Benchmark for K2GaB5O10·4H2O (C2221)

Volume. Measurements give 11.22 Å³/atom (291 K, diffraction). Calculations give 10.9 Å³/atom with r2SCAN.